Calculated properties

HSE06 hybrid DFT gives MgNbO₄ (space group P1̄) a calculated band gap of 4.63 eV. r2SCAN+rVV10 predicts that the (100) Hg₂Cd₂ZnTe₅ surface (space group C2) has a surface energy of 0.32 J/m². Experiment gives SmScO3 (Pnma) a band gap of 5.55 eV (film, ellipsometry). DD-r2SCANH gives SmScO3 (space group Pnma) (remark: 4f levels left out) a calculated band gap of 7.13 eV. HSE06 hybrid DFT predicts that X2-scandium monosilicate has a calculated least direct gap of 6.43 eV. r2SCAN meta-GGA predicts that Mn₂VGe (space group Fm3̄m) has a shear modulus of 46 GPa and a Young's modulus of 121 GPa. r2SCAN+rVV10 predicts that AgCd₂GaTe₄ (space group I4̄) has a density of 5.86 g/cm³, an energy above competing phases of 11 meV/atom and a cohesive energy of 2.76 eV/atom. r2SCAN meta-GGA gives the (10-10) surface of LiPdSi (space group P63/mmc) a work function of 2.80 eV. r2SCAN+D4 predicts that La₄P₂I₃ (space group P3̄m1) has a bulk modulus of 30 GPa. HSEsol gives Rb8Na16Sb8TeSe31 (space group Cm) a net magnetic moment of 0.00 μB per atom. r2SCAN meta-GGA gives Ti₂Co₃Pt₃ (space group Pmmm) a density of 13.28 g/cm³, an energy above competing phases of 6 meV/atom, a cohesive energy of 5.70 eV/atom and a states at Fermi level of 0.30 per eV per atom. r2SCAN meta-GGA gives Zn₁₆RhSi₁₅O₄₈ (space group P1) a density of 4.40 g/cm³, an energy above competing phases of 66 meV/atom and a cohesive energy of 5.29 eV/atom. HSE06 hybrid DFT predicts that Ba₄P₂O (space group Cmce) has a calculated band gap of 1.59 eV.